| Formula | Space group | Case | experiment | Theory | Remark | Result |
|---|---|---|---|---|---|---|
| HfTiMoS6 | - | sheet, on the lattice of HfSnMoS6 | - | PBE | - | electron work function 5.91 eV |
| tetragonal niobium dioxide | P42/mnm | fixed VO2 cell | - | revPBE | - | density of states N(E) averaged over approximately EF ± 0.2 eV 0.508 states/eV per atom |
| Ru4GeSi | P-6 | - | - | PBEsol | - | calculated band gap 0.00 eV |
| HfTiO4 | P21/c | +1% uniaxial strain along [100] | unstrained HfTiO4 (Pbcn): density = 7.21 g/cm³ | PBEsol | - | cell parameter a 5.653 Å; lattice parameter b 4.701 Å; unit cell dimension c 5.629 Å; crystal density 7.044 g/cm³; average distance from each atom to its closest neighbor 1.969 Å; smallest first-neighbour distance of oxygen 1.939 Å |
| ideal β-cristobalite GeO2 | Fd-3m | - | GeO2 (P42/mnm): volume = 9.26 Å³/atom (diffraction) | PET-MAD-S 1.6 (machine-learned potential) | - | volume per atom 20.6 Å^3/atom |
| rock-salt rubidium chloride | Fm-3m | - | - | LDA | - | hole effective mass mh* harmonically averaged over directions 1.380 m0 |
| orthorhombic GeBi2S2Te2 | Imm2 | - | - | PET-OMat-S (machine-learned potential) | - | volume per atom 31.2 Å^3/atom |
| trigonal ordered Ga0.5Al0.5N | P3m1 | +1% [1-100] uniaxial strain | - | HSE06@PBE | - | calculated smallest valence-to-conduction band gap at the same k-point 3.810 eV |
| trigonal Al3NPAs | P3m1 | -1.5% [0001] uniaxial strain | - | PBE | - | elastic strain energy 1.773 meV atom⁻¹; uniaxial stress (tension positive) -2.265 GPa |
| trigonal ordered Cd0.25Hg0.25Zn0.5S | P3m1 | - | - | Stillinger-Weber (force field) | - | bulk elastic modulus 83 GPa |
| monoclinic ordered PtS0.75Se0.75Te0.5 | Pm | -0.8% [010] uniaxial strain | - | PBE | - | calculated band gap 0.00 eV |
| monoclinic ordered Ta0.4Nb0.6As | C2/m | pressure: 3 GPa | - | WC | - | density of states N(E) averaged over approximately EF ± 0.2 eV 0.584 states/eV per atom |
| In3Sn2 | Fmmm | - | - | LDA | - | softest optical mode frequency at q = 0 (negative if unstable) 12.35 cm⁻¹ |
| AgLi2F3 | I4/mmm | - | - | r2SCAN | - | calculated band gap 1.58 eV |
| CaCu5-type LaCo5 | P6/mmm | +2% equibiaxial strain in (0001), other strain components zero | unstrained LaCo5 (CaCu5 type, P6/mmm): saturation moment per atom = 1.18 μB (4.2 K) | LDA | - | magnetic moment 1.14 Bohr magnetons per atom |
| orthorhombic ordered W0.5Mo0.5O3 | Cmm2 | - | - | PBEsol | without LO-TO splitting | top zone-centre optical mode 1022 cm⁻¹ |